DFT results

At the HSE06 hybrid DFT level, ZrPt$_2$S$_2$Te$_4$ [P3m1, trigonal] (under 1 GPa pressure) shows a computed bandgap of 0.00 eV. According to r²SCAN+SOC, LaSn$_2$ [Fd$\bar{3}$m, cubic] (cell parameters taken from LaIn$_2$) has a computed bandgap of 0.00 eV. At the HSE06 hybrid DFT level, Au$_5$GeSb [P4/mmm, tetragonal] shows a computed bandgap of 0.00 eV. At the r2SCAN meta-GGA level, orthorhombic ruthenium diboride (+1% (100) biaxial strain, out-of-plane dimension fixed) shows a computed bandgap of 0.00 eV. Measurements on unstrained RuB2 (orthorhombic layered, puckered boron honeycomb, Pmmn) find a band gap of 0 eV (metallic, no gap). According to optB86b-vdW, Ir5RhSi4 [C2/m] has a computed bandgap of 0.00 eV. At the HSE06 hybrid DFT level, Hf$_5$TiS$_6$ [P$\bar{6}$2m, hexagonal] (ε$_{biax}$ = +1% in the (0001) plane) shows a computed bandgap of 0.00 eV. According to DFT (PBEsol), HfTa$_5$C$_6$ [P$\bar{3}$m1, trigonal] has a computed bandgap of 0.00 eV. According to HSE06 hybrid DFT, MgSi$_2$O$_5$ [Cmcm, orthorhombic] has a computed bandgap of 6.26 eV.